Task: estimate the rSCAN result for PtMoTe4 (P2/m).
Answer: mean density of states in a window of roughly ±0.2 eV centred on EF 0.606 states/eV per atom

Q: What does DFT-PBEsol give for yttrium mononitride (Fm-3m) (keeping the ScN lattice)?
A: The speed of sound (longitudinal, polycrystalline) is 9.450 km/s, the polycrystalline shear wave velocity is 5.022 km/s and the Debye temperature from elastic constants is 747.1 K.

Q: What does revTPSS give for yttrium orthoniobate (I-4m2)?
A: The mh* (harmonic average over directions) is 2.882 m₀.

Q: What does DFT (LDA) give for KHgAs3O6 (R3)?
A: The cell volume per atom is 18 Å³/atom.

Q: What does PBE+U give for lithia (Pn-3m)?
A: The cell volume per atom is 12 Å³/atom.
As measured, Li2O (Fm-3m) has a volume of 8.23 Å³/atom (diffraction).

Q: What does PBE+D4 give for InGaN2 (P-4m2) (+0.5% biaxial strain in the (001) plane)?
A: The softest optical mode frequency at q = 0 (negative if unstable) is 145.1 cm-1.

Task: estimate the DFT-PBE result for a 2D form of Hf2SnS3Se3 (isotropic in-plane strain of +3%).
Answer: E_vac − E_VBM 6.2 eV

Q: What does SevenNet-0 (machine-learned potential) give for Hg2MgSTe2 (Imm2)?
A: The VRH shear modulus G is 9.70 GPa, the modulus of elasticity (Hill average) is 26.73 GPa, the VRH Poisson's ratio is 0.378, the speed of sound (longitudinal, polycrystalline) is 2.843 km/s, the polycrystalline shear wave velocity is 1.260 km/s and the Debye temperature from elastic constants is 132.9 K.

Task: estimate the GFN1-xTB (tight binding) result for wurtzite gallium(III) phosphide (P6_3mc).
Answer: cell volume per atom 23 Å³/atom
Measurements on GaP (F-43m) find a volume of 20.24 Å³/atom (diffraction).

Task: estimate the PBE+D3(BJ) result for Cd2ZnCl6 (P-3m1) (+4.5% uniaxial strain along [11-20], other dimensions held).
Answer: average electron effective mass 0.39 m₀

Q: What does DFT-PBEsol give for MgZn2O3 (P3m1) (under an applied pressure of 8 GPa) (remark: doubtful)?
A: The mh* (harmonic average over directions) is 0.639 m₀.

Task: estimate the PET-OMat-S (machine-learned potential) result for Sn6Pb2SSe5Te2 (Pm).
Answer: VRH shear modulus G 10.32 GPa, modulus of elasticity (Hill average) 26.25 GPa, VRH Poisson's ratio 0.272, speed of sound (longitudinal, polycrystalline) 2.293 km/s, polycrystalline shear wave velocity 1.284 km/s and Debye temperature from elastic constants 137.0 K